Simulation summary

Q: What does PBE give for rhombohedral FeRuSc₂O₆ (R3)?
A: The average volume per atom is 11.2 Å^3/atom.

Q: What does MACE-MPA-0 (machine-learned potential) give for tetragonal AlNi₆Mn (P4/mmm)?
A: The average volume per atom is 11.4 Å^3/atom.

Task: estimate the optB88-vdW result for hexagonal ZnPbSSe (P6̄m2).
Answer: average volume per atom 30.6 Å^3/atom

Task: estimate the PW91 result for cubic InPd (Pm3̄m).
Answer: average volume per atom 18.3 Å^3/atom

Task: estimate the PBE result for tetragonal TiZrSe₄ (P4/nbm).
Answer: average volume per atom 23.2 Å^3/atom
Measurements on TiZrSe4 (P2/m) find a volume of 23.13 Å³/atom (diffraction).

Task: estimate the PET-OMAD-S (machine-learned potential) result for monoclinic Co₂IrTiSi₄ (Pm) (at 16 GPa).
Answer: average volume per atom 11.4 Å^3/atom

Task: estimate the LDA result for cubic perovskite RbMgF3 (Pm-3m).
Answer: average volume per atom 12.6 Å^3/atom

Q: What does r²SCAN+rVV10 give for trigonal PbSiC₂ (P3m1) (-1.5% biaxial strain in the (10-10) plane)?
A: The average volume per atom is 13.7 Å^3/atom.

Task: estimate the PBE result for monoclinic CrMoB₈ (C2/m) (at 9 GPa).
Answer: average volume per atom 7.8 Å^3/atom

Task: estimate the PBE+D3(BJ) result for trigonal VHfSSe₃ (P3m1).
Answer: average volume per atom 21.0 Å^3/atom

Q: What does PBE+D3 give for tetragonal LaOF (P4/nmm) (-3.6% uniaxial strain along [110])?
A: The average volume per atom is 15.9 Å^3/atom.
Experiment gives unstrained LaOF (P4/nmm) a volume of 16.32 Å³/atom (diffraction).

Q: What does MACE-MPA-0+D3(BJ) (machine-learned potential) give for orthorhombic CuSe₂NbO₇ (Cmcm)?
A: The average volume per atom is 13.6 Å^3/atom.

Task: estimate the MACE-MPA-0 (machine-learned potential) result for monoclinic Ni₂AuCoGe₄ (Pm).
Answer: average volume per atom 14.8 Å^3/atom

Q: What does PBE give for trigonal SnLi₂F₆ (P3̄1m)?
A: The average volume per atom is 11.3 Å^3/atom.

Task: estimate the GFN1-xTB (tight binding) result for tetragonal Al₄GaP₅ (I4̄m2) (-1% biaxial strain in the (001) plane).
Answer: average volume per atom 21.4 Å^3/atom

Q: What does LDA give for CdP2O6 (C2/c)?
A: The average volume per atom is 12.5 Å^3/atom.
Experiment gives CdP2O6 (Pbca) a volume of 12.86 Å³/atom (diffraction).